Calculations on the (111) surface of diamond cubic Si (space group Fd-3m) (15.8 Å film, hydrogen-capped) with hybrid DFT (HSE06) yield a calculated E_g of 1.57 eV. Experimentally, bulk Si (Fd-3m) has a band gap of 1.17 eV (0 K).
With optB86b-vdW, we obtain for the GeSiCSn(11-20) surface (space group R3m) (3.7 Å thick film) (remark: doubtful: it includes the strain energy of another functional's geometry) a γ_surf of 1.03 J/m2.
With DFT-PBE, we obtain for Fe2As (space group P4/nmm) a total magnetic moment per atom of 1.06 μB/atom.
With DFT (r2SCAN), we obtain for Nb4KO5F (space group P4/mmm) an a of 4.161 Å and a unit-cell edge length c of 8.376 Å. Measurements on Nb4KO5F (P4/mmm) find a = 4.155, c = 8.377 Å (diffraction).
With DFT (r2SCAN), we obtain for the Sr2N(11-20) surface (space group R-3m) (3.8 Å thick film) a workfunction of 1.80 eV.
With SevenNet-0 (machine-learned potential), we obtain for Sb2Sn2O7 (space group Fd-3m) a formation enthalpy of -1.40 eV atom⁻¹.
Calculations on fcc Pt with LAK (remark: doubtful) yield a D(E) averaged from about 0.4 eV below to about 0.4 eV above E_F of 1.435 states/eV per atom.
Calculations on a neutral Mo_Se center in 2H-MoSe2 (biaxially strained by +3.6% in the (0001) plane, supercell of 24 atoms, molybdenum-rich) with PET-OMat-S (machine-learned potential) (remark: doubtful: it includes the strain energy of another functional's geometry) yield a defect formation enthalpy ΔH_f of 3.73 eV.